Simulation summary

- LuPd in Pnma: r²SCAN energy of formation -0.95 eV/atom
- Th$_2$Ni$_6$Ru$_2$P in Amm2, No. 38: r²SCAN energy of formation -0.53 eV/atom
- HoOF in R-3m: r²SCAN energy of formation -4.25 eV/atom; vs expt.: formation enthalpy -1220 kJ/mol (powder, 298 K, oxide melt drop solution calorimetry)
- Ni2Ga in P2/m: r²SCAN energy of formation -0.27 eV/atom
- Cd$_3$GeSe$_5$ in C222$_1$, No. 20: r2SCAN+rVV10 energy of formation -0.58 eV/atom
- La$_2$PaPO$_4$ in R$\bar{3}$m, No. 166: r²SCAN energy of formation -3.42 eV/atom
- PbSi$_2$O$_6$ in P$\bar{3}$1m, No. 162: r2SCAN+rVV10 energy of formation -2.35 eV/atom
- PbSiTeO6 in P312: r2SCAN+rVV10 energy of formation -1.82 eV/atom
- Na$_3$YBr$_6$ in P$\bar{3}$1c, No. 163: r2SCAN+rVV10 energy of formation -1.93 eV/atom
- Ca2MnIrSi2 in P21/m: r²SCAN energy of formation -0.63 eV/atom
- Ac$_2$Pt in Fd$\bar{3}$m, No. 227: r²SCAN energy of formation -0.89 eV/atom
- Pb$_2$Bi$_2$O$_2$S$_3$ in C2/m, No. 12: r2SCAN+rVV10 energy of formation -0.89 eV/atom
- ThSnI$_6$ in P$\bar{3}$1c, No. 163: r2SCAN+rVV10 energy of formation -1.03 eV/atom
- Na$_2$DyCl$_5$ in P2$_1$/c, No. 14: r2SCAN+rVV10 energy of formation -2.41 eV/atom
- Sc2Po3 in R-3m: r2SCAN+rVV10 energy of formation -1.06 eV/atom
- Hf2CuSi4 in Cmcm: r²SCAN energy of formation -0.52 eV/atom